Computed values

crystal & symmetry & case & functional & remark & result & experiment \\
\hline
orthorhombic Ta$_2$IrAl & #47 & - & PBEsol & - & volume 16 Å³/atom & - \\
orthorhombic SiGeO$_2$S$_2$ & #65 & - & PBE & - & volume 14 Å³/atom & - \\
CsScF4 & I-4m2 & - & SCAN & - & volume 20 Å³/atom & - \\
hexagonal niobium(III) nitride (NbN) & #186 & - & PBEsol & - & density of states within about 0.2 eV of the Fermi level 0.294 states/eV per atom; mean Fermi velocity 3.333 10⁵ m/s; energy relative to the rocksalt structure 282.6 meV/atom & - \\
tetragonal YSc$_2$AlN$_4$ & #139 & at 6 gigapascals & HSE06 & - & calculated smallest direct gap 1.327 eV & - \\
tetragonal Li$_2$SbNbO$_6$ & #83 & - & r2SCAN & - & mean electron mass 0.38 m_e & - \\
orthorhombic Zn$_5$S$_3$SeTe & #44 & - & PBEsol & - & volume 21 Å³/atom & - \\
monoclinic Co$_2$GeSi & #4 & +3% biaxial strain parallel to (001) & PET-OMAD-S+D3(BJ) (machine-learned potential) & - & energy relative to the unstrained cell 21.59 meV/atom; mean in-plane stress, positive in tension 10.02 GPa & - \\
empressite (AgTe) & - & - & MACE-MPA-0 (machine-learned potential) & - & energy of formation -0.1 eV/atom & - \\
hexagonal W$_3$MoS$_8$ & #187 & - & r2SCAN+rVV10 & - & lattice constant a 3.171 Å; lattice constant c 24.96 Å; density 6.908 g/cm³; mean distance to the nearest neighbour 2.406 Å & - \\
wurtzite MgTe & P63mc & - & PET-MAD-S 1.6+D3(BJ) (machine-learned potential) & - & bulk modulus 36 GPa & - \\
Cd2ZnTe3 & Imm2 & - & r2SCAN & - & volume 33 Å³/atom & - \\
PbF2 & Fm-3m & - & r2SCAN & - & static permittivity 31 & static permittivity 29.3 (cubic) \\
monoclinic AgNiP$_2$O$_7$ & #9 & - & r2SCAN & - & largest spin moment on one atom 1.680 μB & - \\
orthorhombic CaSn & #63 & uniaxial strain ∥ [001]: -1% & WC & - & calculated band gap 0.0 eV & - \\
cubic CsPbF3 & Pm-3m & +0.5% uniaxial strain along [001] & PBEsol & - & calculated smallest direct gap 2.509 eV & - \\
FeInAsS & P4/nmm & - & PBE & - & volume 20 Å³/atom & - \\
tetragonal In$_5$PAs$_4$ & #119 & uniaxial strain ∥ [110]: -1.5% & HSE06 & doubtful: the k-mesh, or the interpolation on it, may be too coarse & calculated smallest direct gap 0.543 eV & - \\
Mn2FeNi3 & Pmmm & +6.75% shear strain between [010] and [100] & RPBE & - & density of states within about 0.2 eV of the Fermi level 0.748 states/eV per atom; spin polarisation near the Fermi level -35.61 %; largest spin moment on one atom 3.298 μB & - \\
rhombohedral Hg$_3$ZnSSe$_3$ & #160 & using the Cd$_3$ZnSSe$_3$ cell parameters & PET-OMat-S (machine-learned potential) & - & shear modulus (Hill average) 16.78 GPa; Young's modulus (Hill average) 45.40 GPa; elastic constant C11 79.97 GPa; elastic constant C12 41.51 GPa; elastic constant C13 33.78 GPa; elastic constant C33 85.01 GPa & - \\
cubic lead titanium oxide & #221 & starting symmetry: Pmmm & PBE & - & energy of formation -2.3 eV/atom & PbTiO3 (P4mm): formation enthalpy -1194 kJ/mol (298 K, Kubaschewski's thermochemical tables) \\
monoclinic Ru$_2$PtNi & #12 & using the Fe$_2$PtNi cell parameters & PBE & - & density of states within about 0.2 eV of the Fermi level 1.351 states/eV per atom; mean Fermi velocity 3.264 10⁵ m/s & - \\
orthorhombic W$_2$SSe$_3$ & #31 & - & PET-OMAD-S+D3(BJ) (machine-learned potential) & - & volume 18 Å³/atom & - \\
L11 PtCu & - & - & PBE & - & volume 14 Å³/atom & - \\